Calculations on Mn8Fe3NiAs4 (space group P-43m) with PET-OMat-S (machine-learned potential) yield a shear modulus (Hill average) of 53.78 GPa, a Young's modulus (Hill average) of 145.8 GPa, a highest zone-centre vibration of the computed cell of 281.0 cm⁻¹, an energy of mixing from Mn2FeAs and Mn2NiAs in the F-43m structure of -1.100 meV/atom, a Poisson's ratio (Hill average) of 0.355 and a longitudinal speed of sound in a polycrystal of 5.332 km/s.

With rev-vdW-DF2, we obtain for a neutral V_{Mg} center (7-fold site) in Mg4PdAg2 (space group R-3m) (28-atom simulation cell, with respect to the elemental phases) (remark: doubtful: it includes the strain energy of another functional's geometry) a defect formation energy of 1.7 eV.

Calculations on Rb2TiCl4Br2 (space group I4/mmm) with DFT (PBEsol) yield a computed band gap of 1.7 eV.

With MACE-MPA-0 (machine-learned potential), we obtain for cerium fluorosulfide (space group P4/nmm) a volume of 18 Å³ per atom. As measured, it has a volume of 18.58 Å³/atom (diffraction).

With hybrid DFT (HSE06), we obtain for Ru4NiSi5 (space group C2/m) a computed band gap of 0.0 eV.

Calculations on a neutral V_{S} center (site 3 of 6) in CdZn3S3Se (space group P3m1) (48-atom host supercell) with DFT (PBEsol) yield a computed widest gap near the Fermi level of 0.812 eV and a computed gap between filled and empty levels of 0.812 eV.

With DFT (r2SCAN), we obtain for a Mo_{Ir} center in face-centered cubic iridium (substitution level 1/27) a lattice constant a of 3.846 Å, a mean distance from the doped site to its 12 nearest neighbours of 2.691 Å and a change in volume per atom of 0.204 %.

Calculations on the (10-11) surface plane of hexagonal lanthanum oxide (space group P-3m1) (11.8 Å slab) with r2SCAN+D3(BJ)-ATM+SOC yield an electron affinity of 0.8 eV. Experiment gives La2O3 (P-3m1) an electron affinity of 1.9 eV.

With DFT (PBEsol), we obtain for KBi2NbO6 (space group C2/c) a computed widest gap near the Fermi level of 2.173 eV and a computed gap between filled and empty levels of 2.173 eV.

Calculations on InAu2Sb (space group Cm) with hybrid DFT (HSE06) (remark: doubtful) yield a density of states within about 0.4 eV of the Fermi level of 0.287 states/eV per atom.

With DFT (LDA), we obtain for a (100) film of Sr2NiO3Cl (ca. 8 Å thick, outermost nickel exchanged for manganese) a largest spin moment on one atom of 3.022 μB.

Calculations on Sc3Ir2Sn (space group P4/mmm) with DFT (PBEsol) (remark: without LO-TO splitting) yield a top optical phonon of 321 cm⁻¹.

With DFT (PBEsol), we obtain for the (0 1 0) surface plane of BaAgCrTe3 (space group P2_1/m) (8.5 Å slab) a computed band gap of 0.0 eV.

With SevenNet-l3i5 (machine-learned potential), we obtain for a neutral V_{Ni} center in CaLaPt2Ni6B2 (space group P6/mmm) (36-atom simulation cell, with respect to the elemental phases) a defect formation energy of 1.6 eV.

Calculations on the (0 1 0) surface plane of IrGaAl4 (space group I4_1/amd) (4.2 Å slab) with DFT (PBEsol) yield a density of states within about 0.2 eV of the Fermi level of 0.510 states/eV per atom.

With DFT (r2SCAN), we obtain for the (0001) surface plane of Sc6Sn2O (space group P-3m1) (10.2 Å slab) a mean distance to the nearest neighbour of 2.424 Å, a distance between the film's outermost nuclei of 7.869 Å and a shortest distance between two atoms of 2.208 Å.